Calculated properties

tetradymite-type Bi2Te2Se
functional: rev-vdW-DF2
ΔEf: -0.3 eV atom⁻¹
experiment: formation enthalpy = -102 kJ/mol (at 298 K, by electromotive force measurements)

CoTeSe [Pca2_1, orthorhombic], (010) face, slab: large
functional: RPBE
E_ads of COOH (RPBE): -0.08 eV
E_ads of HCOO (RPBE): -0.20 eV
DFT-RPBE adsorption energy of COOH relative to that of HCOO: 0.12 eV